First-principles data

InSc2N3 in #164, neutral Li in an interstitial position (Li_i), 48-atom cell
functional: GGA-PBEsol
computed widest gap near the Fermi level: 0.669 eV
computed gap between filled and empty levels: 0.000 eV

TiSiO4 in #65, Ta substitutional on Ti (TaTi), 1 in 4
functional: GGA-PBE
computed widest gap near the Fermi level: 1.108 eV
computed gap between filled and empty levels: 0.000 eV

SiC in #156
functional: TPSS
computed widest gap near the Fermi level: 1.711 eV
computed gap between filled and empty levels: 1.711 eV
experimental value: SiC (6H, P63mc): band gap 3.03 eV (0 K, indirect)

ZnMgSe2 in #160, Li substitutional on Mg (LiMg), 1 in 7
functional: GGA-PBE
computed widest gap near the Fermi level: 1.597 eV
computed gap between filled and empty levels: 0.000 eV

MgZrTiO5 in Amm2, N substituting for O (next to 2 Mg and 2 Ti), 10% N
functional: LAK
remark: doubtful
computed widest gap near the Fermi level: 1.262 eV

Ge2SSe, neutral S antisite on the Se site (SSe) in a sheet, 36-atom cell
functional: HSE06 hybrid DFT
computed widest gap near the Fermi level: 1.629 eV
computed gap between filled and empty levels: 1.629 eV

Cd2Mg2STe3 in #25
functional: HSE06@PBE
computed widest gap near the Fermi level: 1.861 eV
computed gap between filled and empty levels: 1.861 eV

AlGaIn2N4 in #8
functional: GGA-PBE
computed widest gap near the Fermi level: 0.747 eV
computed gap between filled and empty levels: 0.747 eV

ZnHgSSe in #160
functional: HSE06 hybrid DFT
computed widest gap near the Fermi level: 1.265 eV
computed gap between filled and empty levels: 1.265 eV

Mg3S2Se in #156, Bi substitutional on S (BiS) (site 2 of 2), 1 in 8
functional: GGA-PBEsol
remark: doubtful: the moment doesn't fit the electron count, so bands are partly filled on this k-mesh
computed widest gap near the Fermi level: 0.955 eV
computed gap between filled and empty levels: 0.000 eV

BaO2 in #71, neutral vacancy on the O sublattice (VO), under -1.6% of biaxial strain in the (100) plane, 24-atom cell
functional: HSE06@PBE
computed widest gap near the Fermi level: 3.960 eV
computed gap between filled and empty levels: 3.960 eV

Sn3S2Se4 in #164
functional: r2SCAN meta-GGA
computed widest gap near the Fermi level: 0.817 eV
computed gap between filled and empty levels: 0.817 eV

WK2O4 in #2
functional: LAK
computed widest gap near the Fermi level: 5.034 eV
computed gap between filled and empty levels: 5.034 eV

LiAgCl2 in Pmn21, under +0.5% of biaxial strain in the (001) plane
functional: r2SCAN meta-GGA
computed widest gap near the Fermi level: 2.841 eV
computed gap between filled and empty levels: 2.841 eV

hübnerite (WMnO4), Nb substitutional on W (NbW), 1 in 4
functional: LAK
computed widest gap near the Fermi level: 1.014 eV
computed gap between filled and empty levels: 0.000 eV

AlGaO3 in #155, F substitutional on O (FO) (site 2 of 2), 16.7% F
functional: r2SCAN meta-GGA
computed widest gap near the Fermi level: 2.749 eV
computed gap between filled and empty levels: 0.000 eV
experimental value: AlGaO3 (alloy, R-3c): band gap 6.45 eV (film, XPS energy-loss onset)

SnGeSi2O8 in #6, Bi substitutional on Sn (BiSn), 1 in 4
functional: GGA-PBEsol
remark: doubtful: the moment doesn't fit the electron count, so bands are partly filled on this k-mesh
computed widest gap near the Fermi level: 1.401 eV
computed gap between filled and empty levels: 0.000 eV

Zr3N2O3 in Cmc21, C substituting for N (4-fold site), 12.5% C
functional: HSE06@PBE
computed widest gap near the Fermi level: 2.244 eV
net spin moment of the cell: 1 μB
largest spin moment on one atom: 0.185 μB

PbCl2-type ThS2 in Pnma
functional: r2SCAN meta-GGA
computed widest gap near the Fermi level: 1.413 eV
computed gap between filled and empty levels: 1.413 eV

Al2GaInP4 in #115
functional: PBE0@PBE
computed widest gap near the Fermi level: 2.930 eV
computed gap between filled and empty levels: 2.930 eV

Li4BaSe2I2 in P4/mmm, Cl substituting for Se, 12.5% Cl
functional: GGA-PBE
computed widest gap near the Fermi level: 1.865 eV
computed gap between filled and empty levels: 0.000 eV

PbCl2-type SnCl2, Al substitutional on Sn (AlSn), 25% Al
functional: HSE06@PBE
computed widest gap near the Fermi level: 1.765 eV
computed gap between filled and empty levels: 1.580 eV
net spin moment of the cell: 1 μB
largest spin moment on one atom: 0.271 μB
experimental value: undoped SnCl2 (Pnma): band gap 3.9 eV (300 K, diffuse reflectance)

TiZrPb2O6 in #6
functional: GGA-PBE
computed widest gap near the Fermi level: 2.361 eV
computed gap between filled and empty levels: 2.361 eV

SiO2 in #82, Ge substitutional on Si (GeSi), 1 in 12
functional: HSE06@PBE
computed widest gap near the Fermi level: 7.145 eV
computed gap between filled and empty levels: 7.145 eV
experimental value: undoped SiO2 (phase not stated): band gap 9.0 eV (300 K)

MgSiO3 in #155
functional: r2SCAN meta-GGA
computed widest gap near the Fermi level: 5.630 eV
computed gap between filled and empty levels: 5.630 eV
experimental value: MgSiO3 (enstatite, Pbca): band gap 8.8 eV (300 K, normal-incidence specular reflectance)

SnSi5C6 in #146
functional: GGA-PBE
computed widest gap near the Fermi level: 2.402 eV
computed gap between filled and empty levels: 2.402 eV

O3-RhNaO2, Mg substitutional on Na (MgNa), under -3% of biaxial strain in the (0001) plane, 25% Mg
functional: HSE06@PBE
computed widest gap near the Fermi level: 2.280 eV
computed gap between filled and empty levels: 2.280 eV
net spin moment of the cell: 1 μB
largest spin moment on one atom: 0.759 μB
experimental value: undoped RhNaO2 (R-3m): band gap 1.8 eV (298 K, UV-vis diffuse reflectance)

tetragonal MgF2, O substitutional on F (OF), under -2.4% of biaxial strain in the (001) plane, 12.5% O
functional: HSE06@PBE
computed widest gap near the Fermi level: 3.984 eV
computed gap between filled and empty levels: 3.865 eV
net spin moment of the cell: 1 μB
largest spin moment on one atom: 0.510 μB
experimental value: undoped MgF2 (P42/mnm): band gap 12.0 eV

PtS2, 2D sheet, under +2% of biaxial strain in its plane
functional: HSE06 hybrid DFT
computed widest gap near the Fermi level: 2.578 eV
computed gap between filled and empty levels: 2.578 eV

InGaN2 in P3m1, neutral Ga vacancy (site 2 of 2), 32-atom cell
functional: GGA-PBE
computed widest gap near the Fermi level: 0.208 eV
computed gap between filled and empty levels: 0.000 eV
experimental value: In0.5Ga0.5N (alloy, wurtzite, P63mc): band gap 1.75 eV (film, 295 K, optical absorption)

Sr3AsBr3 in Pm-3m, neutral Br interstitial, 28-atom cell
functional: GGA-PBEsol
computed widest gap near the Fermi level: 1.736 eV
computed gap between filled and empty levels: 0.000 eV

Suzuki-type MnNa6Cl8, Mg substitutional on Na (MgNa), 16.7% Mg
functional: HSEsol
remark: doubtful: the moment doesn't fit the electron count, so bands are partly filled on this k-mesh
computed widest gap near the Fermi level: 2.947 eV
computed gap between filled and empty levels: 0.000 eV
net spin moment of the cell: 4.25 μB
largest spin moment on one atom: 4.074 μB